Task: estimate the PBEsol result for GaInAs2 (F-43m).
Answer: volumetric mass density 5.448 g/cc, average nearest-neighbor distance 2.512 Å, lattice parameter along the a axis 11.77 Å and In-site bond length averaged over the 4 nearest neighbours 2.600 Å

Q: What does PBE+D3(BJ) give for TiReS3Se (P3m1)?
A: The volumetric mass density is 6.286 g/cc, the average nearest-neighbor distance is 2.425 Å, the lattice parameter along the a axis is 3.279 Å, the unit cell dimension c is 11.61 Å and the Ti-site bond length averaged over the 6 nearest neighbours is 2.420 Å.

Q: What does PBEsol give for Ru2NbCN2 (Pm)?
A: The volumetric mass density is 8.671 g/cc, the average nearest-neighbor distance is 1.966 Å, the lattice parameter along the a axis is 4.794 Å, the length of lattice vector b is 2.845 Å, the unit cell dimension c is 5.181 Å and the β angle of the conventional unit cell is 114.8 deg.

Q: What does PBEsol give for GaAlN2 (P-6m2)?
A: The volumetric mass density is 4.942 g/cc, the average nearest-neighbor distance is 1.908 Å, the lattice parameter along the a axis is 3.305 Å, the unit cell dimension c is 4.428 Å and the Ga-site bond length averaged over the 5 nearest neighbours is 2.031 Å.

Q: What does rev-vdW-DF2 give for Ge2SbGaSe5 (P3m1)?
A: The volumetric mass density is 5.745 g/cc, the average nearest-neighbor distance is 2.733 Å, the lattice parameter along the a axis is 3.934 Å, the unit cell dimension c is 15.78 Å and the mean distance between the Se site and its first-shell neighbors is 2.798 Å.

Q: What does PBEsol give for TaNbW2 (Pm)?
A: The volumetric mass density is 16.16 g/cc and the average nearest-neighbor distance is 2.751 Å.

Q: What does PBE give for BaPbZr2O6 (Amm2)?
A: The volumetric mass density is 6.901 g/cc, the average nearest-neighbor distance is 2.174 Å, the lattice parameter along the a axis is 8.395 Å, the length of lattice vector b is 5.938 Å, the unit cell dimension c is 6.015 Å and the Pb-site bond length averaged over the 12 nearest neighbours is 2.996 Å.

Task: estimate the PBEsol result for ScBiO2Te (I4mm).
Answer: volumetric mass density 7.701 g/cc, average nearest-neighbor distance 2.394 Å, lattice parameter along the a axis 3.815 Å, unit cell dimension c 12.26 Å and Te-site bond length averaged over the 12 nearest neighbours 3.357 Å

Q: What does PBEsol give for GaAlP2 (P3m1)?
A: The volumetric mass density is 3.247 g/cc, the average nearest-neighbor distance is 2.359 Å, the lattice parameter along the a axis is 3.847 Å, the unit cell dimension c is 6.332 Å and the P-site bond length averaged over the 4 nearest neighbours is 2.362 Å.

Q: What does PBEsol give for TaVC2 (R-3m)?
A: The volumetric mass density is 10.74 g/cc, the average nearest-neighbor distance is 2.129 Å, the lattice parameter along the a axis is 3.049 Å, the unit cell dimension c is 14.74 Å and the V-site bond length averaged over the 6 nearest neighbours is 2.110 Å.

Task: estimate the PBEsol result for OsRhAl2 (Fm-3m).
Answer: volumetric mass density 10.81 g/cc, average nearest-neighbor distance 2.587 Å, lattice parameter along the a axis 5.974 Å and Os-site bond length averaged over the 8 nearest neighbours 2.587 Å

Task: estimate the PBE result for ScInCd2Al2O8 (Pm) (12 GPa).
Answer: volumetric mass density 6.055 g/cc, average nearest-neighbor distance 1.970 Å, min. Al–1NN distance 1.790 Å, d_max from Al to its first coordination shell 1.905 Å and volumetric strain -10.52 %

Task: estimate the PBEsol result for SiAs2O7 (P63/m).
Answer: volumetric mass density 3.702 g/cc, average nearest-neighbor distance 1.706 Å, lattice parameter along the a axis 4.865 Å, unit cell dimension c 12.69 Å and As-site bond length averaged over the 4 nearest neighbours 1.702 Å

Task: estimate the PBE result for AuInSe2 (P3m1).
Answer: volumetric mass density 6.584 g/cc, average nearest-neighbor distance 2.612 Å, lattice parameter along the a axis 4.363 Å and In-site bond length averaged over the 4 nearest neighbours 2.715 Å

When CuAlO2 (P63/mmc) is measured, a = 2.863, c = 11.314 Å. When CuAlO2 (rhombohedral, R-3m) is measured, the density is 5.104 g/cm³ (X-ray).
Q: What does PBE give for 2H-cuprous aluminate (P63/mmc)?
A: The volumetric mass density is 4.957 g/cc, the average nearest-neighbor distance is 1.895 Å, the lattice parameter along the a axis is 2.882 Å, the unit cell dimension c is 11.41 Å and the shortest Cu nearest-neighbor distance is 1.884 Å.

Q: What does PBEsol give for TaTi2PtSi4 (Pmmm)?
A: The volumetric mass density is 8.361 g/cc, the average nearest-neighbor distance is 2.535 Å, the lattice parameter along the a axis is 3.674 Å, the length of lattice vector b is 4.455 Å, the unit cell dimension c is 7.089 Å and the Pt-site bond length averaged over the 12 nearest neighbours is 2.739 Å.

Task: estimate the PBEsol result for Hf2SnNbO8 (Amm2).
Answer: volumetric mass density 8.659 g/cc, average nearest-neighbor distance 2.045 Å, lattice parameter along the a axis 3.567 Å, length of lattice vector b 7.194 Å, unit cell dimension c 10.41 Å and Sn-site bond length averaged over the 8 nearest neighbours 2.318 Å

Experiment gives GaN (wurtzite, P63mc) a density of 6.1 g/cm³ (300 K).
Q: What does PBE give for gallium nitride (P-6m2)?
A: The volumetric mass density is 6.709 g/cc, the average nearest-neighbor distance is 2.185 Å, the lattice parameter along the a axis is 2.984 Å, the unit cell dimension c is 2.688 Å and the shortest Ga nearest-neighbor distance is 2.185 Å.

In experiments on MgSiN2 (Pna21), the density is 3140 kg/m³ (ceramic, 300 K).
Task: estimate the r2SCAN result for magnesium silicon nitride (P-6m2).
Answer: volumetric mass density 3.428 g/cc, average nearest-neighbor distance 1.948 Å, lattice parameter along the a axis 3.374 Å, unit cell dimension c 3.951 Å and Mg-site bond length averaged over the 5 nearest neighbours 1.959 Å

Task: estimate the PBEsol result for BaTiIr6Si4 (P6/mmm).
Answer: volumetric mass density 12.32 g/cc, average nearest-neighbor distance 2.538 Å, lattice parameter along the a axis 5.561 Å, unit cell dimension c 7.299 Å and Ti-site bond length averaged over the 20 nearest neighbours 3.304 Å

Experimentally, Na2Se (Fm-3m) has a density of 2.625 g/cm³ (C1) and a = 6.82 Å (CaF2 type).
Q: What does r2SCAN give for antifluorite sodium selenide?
A: The volumetric mass density is 2.666 g/cc, the average nearest-neighbor distance is 2.935 Å, the lattice parameter along the a axis is 6.778 Å and the Na-site bond length averaged over the 4 nearest neighbours is 2.935 Å.

In the lab, PbCrO4 (Pnma) shows a density of 6.21 g/cm³ (orthorhombic) and a = 8.67, b = 5.59, c = 7.13 Å (diffraction, on the paper's own axes).
Task: estimate the PBEsol result for barite-type lead chromate.
Answer: volumetric mass density 5.928 g/cc, average nearest-neighbor distance 1.778 Å, lattice parameter along the a axis 9.730 Å, length of lattice vector b 7.383 Å, unit cell dimension c 5.041 Å and Pb-site bond length averaged over the 6 nearest neighbours 2.553 Å

Q: What does PBE give for PbZnSSe (Pmm2)?
A: The volumetric mass density is 5.460 g/cc, the average nearest-neighbor distance is 2.551 Å, the lattice parameter along the a axis is 4.127 Å, the length of lattice vector b is 4.342 Å, the unit cell dimension c is 6.509 Å and the Pb-site bond length averaged over the 4 nearest neighbours is 2.906 Å.

Task: estimate the PBE result for chromium niobate (I41md).
Answer: volumetric mass density 5.229 g/cc, average nearest-neighbor distance 1.946 Å, lattice parameter along the a axis 6.643 Å, unit cell dimension c 6.013 Å and Cr-site bond length averaged over the 6 nearest neighbours 2.000 Å

In the lab, SiO2 (P3121) shows a density of 2.649 g/cm³ (quartz, 298 K) and a = 4.913, c = 5.405 Å (quartz, 298 K).
Q: What does PBEsol give for alpha-quartz silica?
A: The volumetric mass density is 2.576 g/cc, the average nearest-neighbor distance is 1.621 Å, the lattice parameter along the a axis is 4.960 Å, the unit cell dimension c is 5.454 Å and the Si-site bond length averaged over the 4 nearest neighbours is 1.623 Å.

Q: What does PBE give for NaCa2Ta3O10 (P4/mmm)?
A: The volumetric mass density is 5.771 g/cc, the average nearest-neighbor distance is 2.073 Å, the lattice parameter along the a axis is 3.920 Å, the unit cell dimension c is 15.10 Å and the mean distance between the Ta site and its first-shell neighbors is 1.963 Å.

Task: estimate the rev-vdW-DF2 result for BeSiP2 (P-6m2).
Answer: volumetric mass density 2.495 g/cc, average nearest-neighbor distance 2.182 Å, lattice parameter along the a axis 3.780 Å, unit cell dimension c 5.329 Å and P-site bond length averaged over the 3 nearest neighbours 2.182 Å

Task: estimate the PBEsol result for NiPt (R-3m).
Answer: volumetric mass density 16.21 g/cc, average nearest-neighbor distance 2.603 Å, lattice parameter along the a axis 2.677 Å, unit cell dimension c 12.56 Å and Ni-site bond length averaged over the 12 nearest neighbours 2.640 Å

Q: What does rev-vdW-DF2 give for GeSn4C5 (R3m)?
A: The volumetric mass density is 6.491 g/cc, the average nearest-neighbor distance is 2.120 Å, the lattice parameter along the a axis is 2.876 Å, the unit cell dimension c is 65.10 Å and the mean distance between the Sn site and its first-shell neighbors is 2.904 Å.

In experiments on ZnCr2Se4 (Fd-3m), the density is 5.55 g/cm³ (spinel, X-ray) and a = 10.44 Å (spinel).
Task: estimate the PBE result for spinel ZnCr2Se4.
Answer: volumetric mass density 5.434 g/cc, average nearest-neighbor distance 2.500 Å, lattice parameter along the a axis 10.59 Å and Zn-site bond length averaged over the 4 nearest neighbours 2.484 Å

Task: estimate the PBE result for TaSi4C5 (R3m).
Answer: volumetric mass density 5.211 g/cc, average nearest-neighbor distance 1.922 Å, lattice parameter along the a axis 3.140 Å, unit cell dimension c 39.57 Å and Ta-site bond length averaged over the 4 nearest neighbours 2.076 Å

Task: estimate the PBE result for CuAu-ordered InGaSb2 (P-4m2).
Answer: volumetric mass density 5.351 g/cc, average nearest-neighbor distance 2.754 Å, lattice parameter along the a axis 4.540 Å, unit cell dimension c 6.444 Å and Sb-site bond length averaged over the 4 nearest neighbours 2.785 Å